{"compound": "LiAg7", "space_group": "Fm-3m, cubic", "method": "PET-OMAD-S (machine-learned potential)", "remark": "without LO-TO splitting", "top zone-centre optical mode [cm^-1]": 295}
{"compound": "SnO2 (tin(IV) oxide)", "space_group": "P42/nmc, tetragonal", "system": "constrained to the ZrO2 lattice", "method": "PET-OMAD-S (machine-learned potential)", "remark": "without LO-TO splitting", "top zone-centre optical mode [cm^-1]": 697, "experiment": "unstrained SnO2 (rutile, P42/mnm): highest zone-centre phonon 777 cm⁻¹ (single crystal, B2g mode)"}
{"compound": "ErAs", "space_group": "Fm-3m", "method": "MACE-MPA-0 (machine-learned potential)", "remark": "without LO-TO splitting", "top zone-centre optical mode [cm^-1]": 154}
{"compound": "4H-carborundum", "space_group": "P63mc, hexagonal", "system": "+1.6% axial strain in the [1-100] direction", "method": "PBEsol", "remark": "without LO-TO splitting", "top zone-centre optical mode [cm^-1]": 902, "experiment": "unstrained SiC (3-layer polytype, F-43m): highest zone-centre phonon 795 cm⁻¹ (Raman)"}
{"compound": "trigonal elemental selenium", "space_group": "P3221, trigonal", "system": "pressure: 2 GPa", "method": "PET-MAD-S 1.6+D3(BJ) (machine-learned potential)", "remark": "without LO-TO splitting", "top zone-centre optical mode [cm^-1]": 210, "experiment": "Se (trigonal, P3121) at ambient pressure: highest zone-centre phonon 233 cm⁻¹ (vibrational spectroscopy)"}
{"compound": "TiSiC2", "space_group": "R3m, rhombohedral", "method": "PBE", "remark": "without LO-TO splitting", "top zone-centre optical mode [cm^-1]": 739}
{"compound": "Ag2Cu3NiSn2", "space_group": "Pm, monoclinic", "method": "PET-OMat-S (machine-learned potential)", "remark": "without LO-TO splitting", "top zone-centre optical mode [cm^-1]": 190}
{"compound": "ordered Ta0.5Nb0.5P", "space_group": "Imm2, orthorhombic", "method": "PBE", "remark": "without LO-TO splitting", "top zone-centre optical mode [cm^-1]": 392}